hexagonal Ra3Pd2PtCd3 (P-62m)
functional: PBE
volumetric mass density: 8.99 g/cc
E_coh per atom: 2.58 eV/atom
electronic DOS g(E_F): 0.33 per eV per atom

tetragonal CaLa3Sb2 (I4mm)
functional: PBEsol
formation enthalpy: -0.90 eV/atom

triclinic KNaSn2O3 (P1)
functional: a switching path (energies and Berry phases in PBEsol)
intrinsic coercive field: 58.8 MV/cm

BaTeO3 (R3m)
functional: HSE06
calculated band gap E_g: 2.16 eV
measured: BaTeO3 (P21/m): optical gap 3.8 eV (from a Tauc plot for direct transitions, at an unstated temperature, by diffuse reflectance, on a powder)

trigonal Sn2Sb12P7 (P-3)
functional: PBEsol
magnetic moment per atom: 0.00 μB per atom

trigonal PtB (P-3m1)
functional: PBEsol
magnetic moment per atom: 0.00 μB per atom

cubic LaPdSb (F-43m), element: Pd
functional: r²SCAN, harmonic
frequency of the lowest-lying optic mode at the Brillouin-zone centre (r²SCAN, imaginary taken as negative): 102 1/cm
highest zone-centre mode frequency from r²SCAN, neglecting LO–TO splitting: 143 1/cm
lowest r2SCAN phonon frequency at zone-boundary points q = G/2 (negative if imaginary): 63 1/cm
r²SCAN minimum phonon frequency (negative if imaginary, otherwise set to 0): 0 1/cm
maximum phonon frequency (r2SCAN): 155 1/cm
centre of gravity of the r²SCAN vibrational density of states: 104 1/cm

cubic Ra2AuSb (Fm-3m)
functional: r2SCAN
remark: without LO-TO splitting
highest optical phonon frequency at Γ: 91 1/cm

monoclinic Ga2Se5 (P21)
functional: HSE06
calculated direct band gap: 2.26 eV

cubic Ni2P (Fm-3m), wavelength: 633, thickness: 10
functional: PBEsol, from the optical spectrum
free-carrier plasma frequency ω_p: 6.72 eV

cubic RaSr2Ca (Fm-3m)
functional: PBEsol
ω_log: 4.2 meV
λ × mean-squared phonon energy: 8 meV²

LiTiNi2 (Fm-3m)
functional: r2SCAN
magnetic moment per atom: 0.00 μB per atom

orthorhombic Sr3UN4 (Fmm2)
functional: r2SCAN
formation enthalpy: -1.26 eV/atom

tetragonal Pd3AuTl2Se (I4/mmm)
functional: r2SCAN
room-temperature resistivity: 82.8 uOhm cm

tetragonal NaScO2 (I41/amd)
functional: r2SCAN
hole effective mass in the heaviest direction: 3.61 m₀
energy separation between the highest and second-highest valence bands at the VBM k-point: 0.04 eV
smallest vertical gap to the next band up among states near the conduction band edge: 1.13 eV
minimum energy spacing between the highest and second-highest valence bands near the band edge: 0.00 eV
larger of the average electron and hole effective masses: 2.54 m₀
ratio of the larger to the smaller of the average electron and hole effective masses: 3.12

hexagonal K2O2 (P-62m)
functional: r²SCAN+rVV10
magnetic moment per atom: 0.00 μB per atom

monoclinic CsLuF4 (P21/c)
functional: r2SCAN
ion-clamped dielectric constant: 2.18
frequency of the lowest Γ-point optical mode: 15 1/cm
highest Γ-point phonon frequency including LO–TO splitting: 557 1/cm

tetragonal CaPtZn2Ge (I4mm)
functional: r2SCAN
hyperbolic window width ΔE: 0.00 eV
metric chroma (C*): 5
perceptual lightness L*: 79
CIELAB a*: 1
CIELAB yellow-blue coordinate b*: -5
smallest eigenvalue of the plasma frequency tensor: 4.96 eV

Li2CaTeI2 (R3m)
functional: r²SCAN+rVV10 with independent particles and HSE06's gap, where absorption reaches 1 per μm
remark: by direct transitions alone, 0.75 eV above the indirect gap
threshold energy hν for an absorption coefficient of 1 per micron: 4.55 eV

monoclinic CsAsO2 (Cc)
functional: DD-RSH-CAM with spin-orbit coupling
calculated band gap E_g: 6.02 eV

CaThNb2O8 (C2)
functional: r2SCAN
r2SCAN electronic dielectric constant: 4.45

monoclinic Rb2Lu2HfO6 (Cm)
functional: r2SCAN
ion-clamped dielectric constant: 3.32

hexagonal Li2ZnSi (P63/mmc)
functional: r2SCAN
volumetric mass density: 2.80 g/cc
energy relative to competing phases: 103 meV per atom
E_coh per atom: 2.54 eV/atom
electronic DOS g(E_F): 0.11 per eV per atom

orthorhombic LaI5 (P21212)
functional: r²SCAN+rVV10
magnetic moment per atom: 0.00 μB per atom

LiCu3S (P4/nmm)
functional: PBEsol
formation enthalpy: -0.43 eV/atom

trigonal RbK7ZnSn (P3m1), wavelength: 633, thickness: 10
functional: r2SCAN
CIELAB a*: 32
CIELAB yellow-blue coordinate b*: 0.00
metric chroma (C*): 32
solar absorption efficiency of a flat surface: 36 %
luminous transmittance in daylight (10 nm film): 85 %
hyperbolic window width ΔE: 0.10 eV

cubic BaPdSi (P213)
functional: r2SCAN
minimum over directions of the r2SCAN phonon-limited resistivity ρ at 300 K: 38.87 uOhm cm

trigonal Rb2HfF6 (P-3m1)
functional: r²SCAN+rVV10
formation enthalpy: -3.74 eV/atom

CdIn2Se4 (P-42m)
functional: r2SCAN
r2SCAN electronic dielectric constant: 6.69

tetragonal NaCuO (I4/mmm)
functional: r2SCAN
formation enthalpy: -1.10 eV/atom

orthorhombic YSiB3O8 (P212121)
functional: r2SCAN
volumetric mass density: 3.73 g/cc
E_coh per atom: 6.83 eV/atom

trigonal KNaSO4 (P3m1)
functional: r2SCAN
maximum zone-center phonon frequency without the nonanalytic correction: 1223 1/cm